First-principles data

Ag6AsPO8 (R3), -4.5% equibiaxial strain in (10-10) by evGW0@r2SCAN (remark: doubtful: the cells may differ in a second way, such as a distortion that only some of them made, so their differences needn't come from the stated change) => calculated electronic band gap 1.7 eV
MnIr3O8 (R-3m) by HSE12s (remark: doubtful) => calculated electronic band gap 0.0 eV
C18H14O2S2 (P-1) by r2SCAN+rVV10 => calculated electronic band gap 0.9 eV
R-Nb2O5 (C2/m) by rev-vdW-DF2 => calculated electronic band gap 2.2 eV [measured: Nb2O5 (amorphous): band gap 3.4 eV]
Cd2Sn2STe3 (P4/mmm) by WC => calculated electronic band gap 0.0 eV
AgC2N3 (Cmcm) by HSE06 => calculated electronic band gap 4.1 eV
FePb4 (P4/mcc) by rVV10 => calculated electronic band gap 0.0 eV
Ti2TaMoC3 (P-1), (010) biaxial strain, ε∥ = +1%, ε⊥ = 0 by HSE06 => calculated electronic band gap 0.0 eV
AuPd2In2 (I4mm), at the lattice parameters of AuCu2In2 by PBEsol => calculated electronic band gap 0.0 eV
pavonite (AgBi3S5), +1.5% equibiaxial strain in (100) by HSE06 => calculated electronic band gap 1.1 eV [measured: unstrained AgBi3S5 (C2/m): band gap 0.6 eV (polycrystal, 295 K, diffuse reflectance absorption edge)]
Sc4Se3Te3 (R-3m) by HSE06+D3 => calculated electronic band gap 1.1 eV
Ba2SiO4 (P2_1/m), -1.2% equibiaxial strain in (100) by HSE06 => calculated electronic band gap 6.1 eV
LuF3 (Pm-3m), uniaxial ε_[001] = +2.4%, ε⊥ = 0 by PBEsol => calculated electronic band gap 6.2 eV
BaAl2HfO6 (R-3) by DD-r2SCANH => calculated electronic band gap 7.0 eV
XeF2 (I4/mmm), +1.5% uniaxial strain along [001] by r2SCAN+rVV10 => calculated electronic band gap 3.5 eV
PS3F (Pc), +2.4% equibiaxial strain in (100) by HSE06+D3 => calculated electronic band gap 3.4 eV
TaTiPt2 (P4/mmm) by HSE06 => calculated electronic band gap 0.0 eV
SrFe2Se4 (I4/m), +2.4% equibiaxial strain in (001) by HSE06 => calculated electronic band gap 0.0 eV
LiAlSe2 (Fdd2) by HSE06 => calculated electronic band gap 4.0 eV [measured: LiAlSe2 (Pna21): band gap 3.6 eV (powder, optical band gap)]
Sc6CSb (R-3), at the lattice parameters of Ti6CSb by r2SCAN => calculated electronic band gap 0.0 eV
In3Al2N2Sb3 (R3m) by HSE06 => calculated electronic band gap 0.0 eV
C8H32B6CrO2 (P2_1/c), pressure: 3 GPa by HSE06 (remark: not the ground state; doubtful: the run may have ended in a false, metastable or unconverged electronic or spin state) => calculated electronic band gap 3.4 eV
SnCd4Se4Te (R3m), at the lattice parameters of SnGe4Se4Te by LDA => calculated electronic band gap 0.0 eV
KHBr2 (R-3m) by HISS => calculated electronic band gap 6.1 eV
Nb3CoNi2Si3 (P3m1), at the lattice parameters of V3CoNi2Si3 by MN15-L => calculated electronic band gap 0.0 eV
VCrFe4 (F-43m) by r2SCAN (remark: doubtful) => calculated electronic band gap 0.0 eV
Al4CO4 (Cmc2_1), +1% equibiaxial strain in (001) by GW (G0W0@PBEsol) => calculated electronic band gap 5.8 eV
Rb2PdH6 (Fm-3m), (001) biaxial strain, ε∥ = +1%, ε⊥ = 0 by PBEsol0 => calculated electronic band gap 5.2 eV
NaAg3HfTe4 (P-43m) by M06-SX => calculated electronic band gap 2.5 eV
PbCd2SeTe2 (P3m1), pressure: 2 GPa by HSE06 => calculated electronic band gap 1.1 eV
A15 V3Pd, sheared by +3.6% between the [110] and [001] axes by HSE06 => calculated electronic band gap 0.0 eV [measured: unstrained V3Pd (A15, Pm-3n): band gap 0 eV (a metal, no gap)]
InB3P3As (Cm), +0.5% equibiaxial strain in (001) by HSE06 => calculated electronic band gap 0.6 eV